Simulation summary

Measurements on CoN (F-43m) find a = 4.28 Å (powder, X-ray diffraction). We ran DFT-r2SCAN on CoN (space group F-43m) and found that its a-axis length is 4.220 Å, its mass density is 6.448 g cm⁻³, its mean nearest-neighbor separation is 1.827 Å, its minimum first-shell distance around N is 1.827 Å and its largest N–ligand distance in the first coordination shell is 1.827 Å.
We ran rSCAN on TiMo2SSe5 (space group P3m1) (remark: doubtful) and found that its near-Fermi-level density of states (DOS, window half-width ≈ 0.2 eV) is 0.437 states/eV per atom.
We ran HISS on 1:2 ordered perovskite Ba₃MgTa₂O₉ and found that its theoretical Eg^dir is 5.916 eV and its directional harmonic mean hole mass ⟨1/mh*⟩⁻¹ is 1.224 m_e.
We ran PET-MAD-S 1.6 (machine-learned potential) on PbGe₂SSe₂ (space group P3m1) and found that its enthalpy of formation is -0.31 eV atom⁻¹.
When InBi₂Se₄ (space group Pbam) is calculated with DFT-PBEsol, the enthalpy of formation is -0.33 eV atom⁻¹.
We ran DFT-PBEsol on Mn₆Te₅S (space group R32) (remark: not the ground state) and found that its net magnetic moment μ is 1.79 μ_B/atom.
When Au₂In₂Sn (space group P3m1) is calculated with PET-OMAD-S (machine-learned potential) (remark: without LO-TO splitting), the highest optical phonon frequency at Γ is 138 1/cm.
When ferroelectric LiTaO₃ (+2.25% [0001]/[11-20] shear strain) is calculated with DFT-PBEsol (remark: doubtful), the directional harmonic mean hole mass ⟨1/mh*⟩⁻¹ is 2.032 m_e.